First-principles data

Cu3Au-type Ni₃Pt | DFT-LDA | cell volume per atom 11.3 Å³/atom
B₂Cu₂S₃Se (space group P1) | DFT (PBEsol) | cell volume per atom 14.4 Å³/atom
titanite-type CaGe₂O₅ (space group C2/c), under an applied pressure of 8 GPa | MACE-MPA-0 (machine-learned potential) | cell volume per atom 11.2 Å³/atom [observed: CaGe2O5 (P1) at ambient pressure: volume 11.28 Å³/atom (diffraction)]
CrNa₃O₄ (space group I4̄2m) | SevenNet-0 (machine-learned potential) | cell volume per atom 15.3 Å³/atom
CdLi₂S₄Sn (space group I4̄2m) | r2SCAN meta-GGA | cell volume per atom 22.7 Å³/atom [observed: CdLi2S4Sn (Pmn21): volume 22.48 Å³/atom (296 K, diffraction)]
FITeZr (space group R3m) | rVV10 | cell volume per atom 25.7 Å³/atom
InZrN2 (space group Imma) | DFT (PBEsol) | cell volume per atom 12.4 Å³/atom
CoV2Si2 (space group P4/mbm) | SevenNet-0 (machine-learned potential) | cell volume per atom 12.6 Å³/atom
Bi₃SbSe₂Te₄ (space group Pm), (010) plane strained biaxially by -1% | r²SCAN+D3(BJ) | cell volume per atom 32.0 Å³/atom
C₁₆H₆Cl₂N₄ (space group P2₁/c), under an applied pressure of 2 GPa | r²SCAN+D3(BJ) | cell volume per atom 10.0 Å³/atom [observed: C16H6Cl2N4 (P21/c) at ambient pressure: volume 11.69 Å³/atom (296 K, diffraction)]
Cl₂O₂Pb₂Zn (space group C2/m) | r²SCAN+rVV10 | cell volume per atom 19.8 Å³/atom
HfTaSnSe6 (space group P3m1) | rev-vdW-DF2 | cell volume per atom 24.3 Å³/atom
Ge₃SSe₃Sn (space group Cm) | DFT (PBEsol) | cell volume per atom 22.4 Å³/atom
rhombohedral AlBiO₃, +2.4% axial strain in the [112̄0] direction | DFT (PBEsol) | cell volume per atom 11.1 Å³/atom
Cu₉Ni (space group Cm), -3% axial strain in the [001] direction | DFT (PBEsol) | cell volume per atom 11.2 Å³/atom
Au3CuSn3 (space group R-3) | HSE06 hybrid DFT | cell volume per atom 22.1 Å³/atom